First-principles data

[r2SCANh] Ti₁₅WO₃₂ [Fmmm]: formation enthalpy = -3.3 eV per atom
[DFT-HSE06] RaCaSiO₄ [Pnma]: calculated E_gap = 5.5 eV
[DFT-HSE06] chalcopyrite MgSnAs2 [I-42d]: calculated smallest direct gap = 1.24 eV
[DFT-r2SCAN] platinum monosilicide [P2₁2₁2₁]: volume = 15 A^3/atom; vs lab value: PtSi (Pnma): volume 14.95 Å³/atom (diffraction)
[r2SCAN+U] Mg₂₄Zn₄CrV₃O₃₂ [I4/mmm]: formation enthalpy = -2.7 eV per atom
[DFT-r2SCAN] Co₂WN₃ [Imm2]: bulk modulus = 152 GPa
[DFT-r2SCAN] ScW2Mo [P4/nmm]: volume = 18 A^3/atom
[DFT-r2SCAN] Ba₅BiSc₂O₇ [P4/mmm]: volume = 20 A^3/atom